DFT results

K2PdCl4 (P4/mmm) / r²SCAN+rVV10 / V/N 28.1 Å³ per atom; vs measured: volume = 28.77 Å³/atom (diffraction)
Nd2Ge2O7 (neodymium pyrogermanate) (#14) / DFT (r2SCAN) / elastic shear modulus 45 GPa / elastic modulus (E) 118 GPa
Rb4Ta3SbO12 (#166) / G₀W₀@r²SCAN (with r²SCAN's spin-orbit coupling added) / minimum vertical band gap from one-shot GW with spin-orbit coupling 5.41 eV / computed minimum direct gap minus fundamental gap from G0W0 with spin-orbit coupling 0.23 eV
Cu2ZrCl6 (Cm) / r²SCAN+rVV10 with independent particles and HSE06's gap, at long wavelengths / long-wavelength birefringence in the independent-particle approximation 0.187 / zero-frequency IPA refractive index n(0) 2.03